First-principles data

formula & symmetry & system & functional & cell volume per atom [A^3/atom] & measured \\
\hline
Hf2O8SiSn & Immm & - & r²SCAN & 11.2 & - \\
intermetallic TaAu2Al & P63/mmc & - & HSEsol & 17.1 & - \\
potassium thallium iodide KTlI2 & R3m & - & GGA-PBEsol & 42.3 & - \\
intermetallic InCu & P63/mmc & - & r²SCAN+rVV10 & 18.3 & - \\
intermetallic NbW3 & P42/mmc & - & r²SCAN & 16.6 & - \\
mercury cadmium sulfide Hg4CdS5 & R3m & - & r²SCAN & 25.9 & - \\
magnesium mercury zinc sulfide MgHg2Zn2S5 & Imm2 & - & SCAN+rVV10 & 22.2 & - \\
intermetallic Ca2AuPd & P4/mmm & - & LAK & 24.1 & - \\
intermetallic CuHg3Al8 & Pm-3m & - & r²SCAN & 18.8 & - \\
β-magnesium pyrophosphate & - & - & GGA-PBEsol & 10.7 & volume 10.69 Å³/atom (diffraction) \\
cobalt bismuth oxide CoBi2O6 & P-31m & +2.4% uniaxial strain along [0001] & r²SCAN & 12.7 & - \\
Ge2LaNiSn & I4mm & - & r²SCAN & 20.6 & - \\
intermetallic ScAu4 & I4/m & +0.8% uniaxial strain along [110] & r²SCAN & 17.7 & - \\
intermetallic TiIrAl & P-62m & - & MS-PBEl & 15.1 & - \\
3R-tungsten diselenide & - & -0.5% biaxial strain in the (0001) plane & PET-OMAD-S+D3(BJ) (machine-learned potential) & 18.7 & unstrained WSe2 (P63/mmc): volume 20.15 Å³/atom (diffraction) \\
In2Al2GaP4As & Imm2 & - & r²SCAN+D3(BJ) & 22.6 & - \\
intermetallic WNi2 & Cmcm & - & DFT-LDA & 11.7 & - \\
NbTeS & P2/m & - & r²SCAN+D3(BJ) & 23.2 & - \\
C2Hf2In2Ti3V & Fmmm & - & r²SCAN+SOC & 15.9 & - \\
cesium sodium titanium oxide CsNaTiO3 & Cmcm & - & r²SCAN & 15.8 & - \\
barium zinc magnesium telluride BaZnMgTe3 & Cmcm & - & PET-MAD-S 1.6 (machine-learned potential) & 31.0 & - \\
Rb2K2SeS & Pmn21 & -1% biaxial strain in the (010) plane & r²SCAN & 33.9 & - \\
NiTe5 & P2/m & - & SOGGA & 26.0 & - \\
potassium sodium phosphide KNa2P & Immm & - & r²SCAN & 23.1 & - \\
Sb4Se3 & R-3m & at 3 GPa & DFT-LDA & 25.3 & - \\
BiPSr2Zn & P21/m & - & r²SCAN & 31.1 & - \\
TiNiSi-type GePtTi & - & - & r²SCAN & 15.6 & - \\
magnesium zinc oxide Mg2ZnO3 & Immm & - & WC & 10.6 & - \\
intermetallic LaAg2Sn2 & I4/mmm & - & r²SCAN & 24.7 & - \\
Nb6MoW2Pt3 & Immm & - & GGA-PBEsol & 16.4 & - \\
Mg2SeTe3Zn2 & R3m & -1% uniaxial strain along [11-20] & PET-MAD-S 1.6 (machine-learned potential) & 29.1 & - \\
intermetallic SrHfIrAl & F-43m & - & r²SCAN & 19.1 & - \\